{"formula": "ScPd6Pb2", "sg": "P-62m, #189", "xc": "r²SCAN", "near-Fermi-level density of states (DOS, window half-width ≈ 0.2 eV) [states/eV per atom]": 0.260, "Hill shear modulus [GPa]": 32.82, "aggregate Young's modulus Y (VRH) [GPa]": 90.23, "elastic stiffness c11 [GPa]": 184.4, "elastic stiffness c12 [GPa]": 109.1, "elastic stiffness c13 [GPa]": 95.06}
{"formula": "Ag2IrI6", "sg": "R-3, #148", "xc": "LDA", "remark": "without LO-TO splitting", "top zone-centre optical mode [cm-1]": 184}
{"formula": "SnZrBr6", "sg": "C2/m, #12", "xc": "HSE06+D3", "computed minimum direct band gap [eV]": 2.687, "Hill shear modulus [GPa]": 8.06, "aggregate Young's modulus Y (VRH) [GPa]": 20.33, "Poisson's ratio (Hill)": 0.261}
{"formula": "Sc5NiAg4", "sg": "P4/mmm, #123", "xc": "HSE06", "B0 [GPa]": 89}
{"formula": "Ni3Fe", "sg": "I4/mmm, #139", "case": "with the lattice vectors of Ni3Al", "xc": "MS1", "remark": "doubtful: the average over energy may be far from the value at the Fermi level itself, and can even change the other way", "near-Fermi-level density of states (DOS, window half-width ≈ 0.2 eV) [states/eV per atom]": 0.721}
{"formula": "NCl", "sg": "P-1, #2", "xc": "RPA@r2SCAN", "remark": "doubtful: it includes the strain energy of another functional's geometry", "formation energy per atom [eV per atom]": -0.08}
{"formula": "Pb6S5Se", "sg": "C2/m, #12", "xc": "M06-SX", "computed energy band gap [eV]": 0.93}
{"formula": "Cr2Pt9Cu", "sg": "P4/mmm", "xc": "vdW-DF2", "near-Fermi-level density of states (DOS, window half-width ≈ 0.4 eV) [states/eV per atom]": 1.084, "spin polarisation near the Fermi level [%]": 34.08, "highest spin moment of any atom [μ_B]": 2.369}
{"formula": "Gd2Ag2In", "sg": "P4/mbm, #127", "xc": "r²SCAN", "speed of sound (shear waves, polycrystal) [km s⁻¹]": 1.825, "Debye temperature from elastic wave velocities [K]": 209.6}
{"formula": "ordered EuS0.5Te0.5", "sg": "P4/mmm, #123", "case": "[100] axis strained uniaxially by +1%", "xc": "PBEsol", "net magnetization [μB per atom]": 3.48}
{"formula": "Ba3GeO", "sg": "Pm-3m", "xc": "SevenNet-0 (machine-learned potential)", "cell volume per atom [Å³ per atom]": 32.8}
{"formula": "nickel trialuminide", "sg": "P6_3/mmc, #194", "xc": "r²SCAN", "cell volume per atom [Å³ per atom]": 14.1}
{"formula": "Sc4P3S", "sg": "Cmmm", "case": "+0.8% biaxial strain in the (100) plane", "xc": "LDA", "near-Fermi-level density of states (DOS, window half-width ≈ 0.2 eV) [states/eV per atom]": 0.214, "E(ε) − E(0) [meV per atom]": 1.612, "average in-plane stress (σxx + σyy)/2 (tensile > 0) [GPa]": 1.806}
{"formula": "ZrTi4Se10", "sg": "P-3m1", "case": "at 4 GPa", "xc": "LDA", "near-Fermi-level density of states (DOS, window half-width ≈ 0.4 eV) [states/eV per atom]": 0.378}
{"formula": "C4H6Cl10Ge4", "sg": "P-1, #2", "case": "uniaxial strain ∥ [010]: +1%, transverse dimensions constant", "xc": "LDA", "computed minimum direct band gap [eV]": 4.031}
{"formula": "BF2", "sg": "P21/c", "case": "at 1 GPa", "xc": "r2SCAN+D3(BJ)", "cell volume per atom [Å³ per atom]": 11.7, "measured": "BF2 (P21/c) at ambient pressure: volume = 14.07 Å³/atom (diffraction)"}
{"formula": "Hf6AlGaN", "sg": "F-43m, #216", "case": "with the lattice vectors of Hf6InGaN", "xc": "PBEsol", "near-Fermi-level density of states (DOS, window half-width ≈ 0.2 eV) [states/eV per atom]": 0.890}
{"formula": "Ba2Sr4TiO8", "sg": "I4/mmm, #139", "xc": "HSE06", "computed minimum direct band gap [eV]": 3.988, "median energy of optical excitations [eV]": 9.887}
{"formula": "FeCo6Ga3", "sg": "P21/m", "case": "-1.5% uniaxial strain along [100]", "xc": "PBEsol", "net magnetization [μB per atom]": 0.92}
{"formula": "PbHf2ZrO7", "sg": "P21/m", "xc": "r2SCAN+rVV10", "remark": "doubtful: it includes the strain energy of another functional's geometry", "formation energy per atom [eV per atom]": -3.41}
{"formula": "NaPbMnH6", "sg": "F-43m", "xc": "PBEsol", "computed energy band gap [eV]": 0.00}
{"formula": "α-tantalum hemicarbide", "sg": "P-3m1, #164", "case": "(10-10) in-plane biaxial strain of -1.5%", "xc": "MACE-MPA-0 (machine-learned potential)", "cell volume per atom [Å³ per atom]": 13.6, "measured": "unstrained Ta2C (P-3m1): volume = 13.77 Å³/atom (293 K, diffraction)"}
{"formula": "IGZO", "sg": "R3m, #160", "case": "(11-20) in-plane biaxial strain of +1.5%", "xc": "PBEsol", "cell volume per atom [Å³ per atom]": 11.9}
{"formula": "LiFeBr2I2", "sg": "C2", "case": "+1.5% biaxial strain in the (001) plane", "xc": "PBEsol", "computed energy band gap [eV]": 0.79}
{"formula": "Ag4SnSiS2Te4", "sg": "Cm, #8", "case": "[010] axis strained uniaxially by +3.6%", "xc": "sX-LDA", "computed energy band gap [eV]": 0.65}
{"formula": "BaVAsO6", "sg": "P-31c, #163", "xc": "PET-MAD-S 1.6+D3(BJ) (machine-learned potential)", "Hill shear modulus [GPa]": 44.80, "aggregate Young's modulus Y (VRH) [GPa]": 118.5, "Γ-point frequency of the computational cell's topmost phonon branch [cm-1]": 736.1, "ΔE relative to the P312 configuration [meV per atom]": -0.308, "Poisson's ratio (Hill)": 0.323, "longitudinal wave velocity of the polycrystalline aggregate [km s⁻¹]": 5.934}
{"formula": "UGa2", "sg": "P6/mmm, #191", "xc": "r²SCAN", "remark": "doubtful: the cell's symmetry or starting geometry may have kept it from a lower structure", "lowest zone-center optical phonon frequency (negative if imaginary) [cm-1]": 109.4}
{"formula": "La4PSe3", "sg": "I4/mmm, #139", "case": "(001)-plane biaxial strain: +2.25%, cell clamped out of plane", "xc": "r²SCAN", "near-Fermi-level density of states (DOS, window half-width ≈ 0.2 eV) [states/eV per atom]": 0.520, "E(ε) − E(0) [meV per atom]": 16.68, "average in-plane stress (σxx + σyy)/2 (tensile > 0) [GPa]": 3.886}
{"formula": "La3Pd2", "sg": "I4/mmm, #139", "xc": "LDA", "computed energy band gap [eV]": 0.00}
{"formula": "Cu2C3S3", "sg": "P-1, #2", "case": "pressurized to 6 GPa", "xc": "r²SCAN", "a-axis length [Å]": 3.668, "b-axis lattice constant [Å]": 7.803, "lattice parameter c [Å]": 8.122, "mass density [g/cc]": 4.103, "average nearest-neighbor distance ⟨dNN⟩ [Å]": 1.727, "minimum first-shell distance around S [Å]": 1.727}
{"formula": "As", "sg": "R-3m", "xc": "HSE03", "near-Fermi-level density of states (DOS, window half-width ≈ 0.2 eV) [states/eV per atom]": 0.115}
{"formula": "Ca5O4Se", "sg": "C2/m, #12", "xc": "SevenNet-l3i5 (machine-learned potential)", "remark": "without LO-TO splitting", "top zone-centre optical mode [cm-1]": 436}